Computed values

Formula, Symmetry, System, Functional, Result, observed
AlCo3Ti2, "Cmmm, orthorhombic", -, DFT-r2SCAN, lattice constant a 4.150 Å; lattice constant b 12.44 Å; lattice constant c 2.952 Å; density 6.530 g/cm³; mean distance to the nearest neighbour 2.527 Å; shortest distance between two atoms 2.507 Å, -
BaPbHf2O6, Amm2, -, DFT-r2SCAN, lattice constant a 8.309 Å; lattice constant b 5.872 Å; lattice constant c 5.928 Å, -
Mo5W2C7, "P-6m2, hexagonal", "substitutional Si on the C site (site 2 of 4), 4.76% Si", DFT-r2SCAN, lattice constant a 2.930 Å; lattice constant c 19.94 Å; mean distance from the doped site to its 6 nearest neighbours 2.347 Å; change in volume per atom 2.187 %, -
SnTaTiTe6, "P1, triclinic", -, rVV10, lattice constant a 3.893 Å; lattice constant b 6.494 Å; lattice constant c 11.06 Å; density 6.718 g/cm³; mean distance to the nearest neighbour 2.821 Å; mean distance from Ti to its 6 nearest neighbours 2.812 Å, -
Mg2SiO4, "I41/amd, tetragonal", "substitutional As on the Mg site, 1 in 8", DFT-r2SCAN, lattice constant a 5.742 Å; lattice constant c 8.284 Å; mean distance from the doped site to its 6 nearest neighbours 2.235 Å; change in volume per atom 4.531 %, -
Zn4Hg3Te7, "P1, triclinic", -, DFT-r2SCAN, lattice constant a 4.450 Å; lattice constant b 9.999 Å; lattice constant c 10.91 Å, -
AlGa3Cu4Sc2, "P-4m2, tetragonal", "substitutional Fe on the Al site, 1 in 4", DFT-r2SCAN, lattice constant a 3.863 Å; lattice constant c 10.46 Å; mean distance from the doped site to its 8 nearest neighbours 2.555 Å; change in volume per atom -0.419 %, -
SnIn3Cu4, "Pmm2, orthorhombic", "substitutional Ga on the In site (site 2 of 3), 1 in 12", DFT-r2SCAN, lattice constant a 3.441 Å; lattice constant b 4.145 Å; lattice constant c 9.739 Å; mean distance from the doped site to its 7 nearest neighbours 2.653 Å; change in volume per atom -1.397 %, -
Ru3Cr, "Pmmn, orthorhombic", -, DFT-r2SCAN, lattice constant a 4.203 Å; lattice constant b 5.352 Å; lattice constant c 4.633 Å; density 11.32 g/cm³; mean distance to the nearest neighbour 2.590 Å; shortest distance between two atoms 2.576 Å, -
NiRu3, "P-6m2, hexagonal", -, DFT-r2SCAN, lattice constant a 2.678 Å; lattice constant c 8.298 Å, -
Ga8PAs4Sb3, "Cm, monoclinic", -, DFT-r2SCAN, lattice constant a 26.93 Å; lattice constant b 4.118 Å; lattice constant c 7.124 Å, -
MgP2H10O10, "P-1, triclinic", "substitutional N on the P site, 1 in 4", HSE06+D3, lattice constant a 5.093 Å; lattice constant b 6.491 Å; lattice constant c 6.855 Å; mean distance from the doped site to its 3 nearest neighbours 1.372 Å; change in volume per atom -3.187 %, -
BaNiO3, P63mc, -, DFT-PBEsol, lattice constant a 5.587 Å; lattice constant c 4.791 Å, "a = 5.631, c = 4.808 Å (diffraction)"
YMg3, "Pm-3m, cubic", -, DFT-r2SCAN, lattice constant a 4.660 Å, -
Cs2AuBi, Cmcm, -, DFT-r2SCAN, lattice constant a 11.90 Å; lattice constant b 8.029 Å; lattice constant c 7.490 Å, -
CuRu2Sc3, "P4/mmm, tetragonal", -, DFT-r2SCAN, lattice constant a 3.237 Å; lattice constant c 9.471 Å; density 6.701 g/cm³; mean distance to the nearest neighbour 2.746 Å; shortest distance between two atoms 2.711 Å, -
HfSe, "I41md, tetragonal", "substitutional P on the Se site, 1 in 18", DFT-r2SCAN, lattice constant a 3.546 Å; lattice constant c 12.28 Å; mean distance from the doped site to its 6 nearest neighbours 2.640 Å; change in volume per atom -0.321 %, -
BiCsSe2, "R-3m, rhombohedral", -, DFT-HSE06, lattice constant a 4.337 Å; lattice constant c 25.12 Å, -
wolframite-type TaGaO4, "P2/c, monoclinic", "substitutional Zr on the Ga site, 12.5% Zr", DFT-r2SCAN, lattice constant a 4.634 Å; lattice constant b 5.592 Å; lattice constant c 5.007 Å; mean distance from the doped site to its 6 nearest neighbours 2.090 Å; change in volume per atom 2.019 %, -
ZrTe, "P-6m2, hexagonal", "substitutional Ti on the Zr site, 1 in 18", DFT-r2SCAN, lattice constant a 3.799 Å; lattice constant c 3.859 Å; mean distance from the doped site to its 6 nearest neighbours 2.874 Å; change in volume per atom -0.580 %, -
Ba2P, "Fd-3m, cubic", -, DFT-r2SCAN, lattice constant a 13.39 Å; density 3.381 g/cm³; mean distance to the nearest neighbour 3.203 Å; shortest distance between two atoms 3.203 Å, -
Al4P3As, "P3m1, trigonal", "substitutional Sb on the As site, 1 in 4", DFT-r2SCAN, lattice constant a 3.919 Å; lattice constant c 12.88 Å; mean distance from the doped site to its 4 nearest neighbours 2.567 Å; change in volume per atom 1.702 %, -
GaInSe2, "P3m1, trigonal", "substitutional Br on the Se site (site 4 of 4), 1 in 16", r2SCAN+D3(BJ), lattice constant a 3.889 Å; lattice constant c 16.51 Å; mean distance from the doped site to its 3 nearest neighbours 2.829 Å; change in volume per atom 0.464 %, -
IrFe5, "Cmmm, orthorhombic", -, DFT-r2SCAN, lattice constant a 4.121 Å; lattice constant b 8.756 Å; lattice constant c 4.106 Å; density 10.57 g/cm³; mean distance to the nearest neighbour 2.505 Å; shortest distance between two atoms 2.491 Å, -